Computed values

| Compound | Symmetry | Case | Theory | Result | measured |
|---|---|---|---|---|---|
| GaTeS | P21/c | - | revTPSS | mean atomic volume 24 Å^3/atom | - |
| MgV2O4 | I41/amd | at 5 GPa | PBEsol | largest local spin magnetic moment μ_spin 1.516 μ_B | MgV2O4 (I41/amd) at ambient pressure: ordered moment = 0.7 μB (for V, neutron diffraction) |
| IrGe | P63/mmc | - | r2SCAN | near-Fermi-level density of states (DOS, window half-width ≈ 0.2 eV) 0.343 states/eV per atom; mean magnitude of the group velocity on the Fermi surface 8.781 10⁵ m/s; energy per atom referenced to the Pnma structure 57.42 meV per atom | - |
| BaAg2MnS4 | I222 | - | PBEsol+DMFT | long-time d-shell moment in the paramagnet (maximum over sites) 3.308 μ_B; maximum equal-time d-shell moment 3.534 μ_B | - |